First-principles data

We ran DFT (PBEsol) on wurtzite CdS (-2.4% axial strain along [11-20] at fixed cross-section) (remark: without LO-TO splitting) and found that its highest phonon wavenumber at q = 0 (without LO–TO splitting) is 307 1/cm. Measurements on CdS (F-43m) find a highest zone-centre phonon of 246 cm⁻¹ (film, 4.1 nm, 100 K, in situ resonant Raman).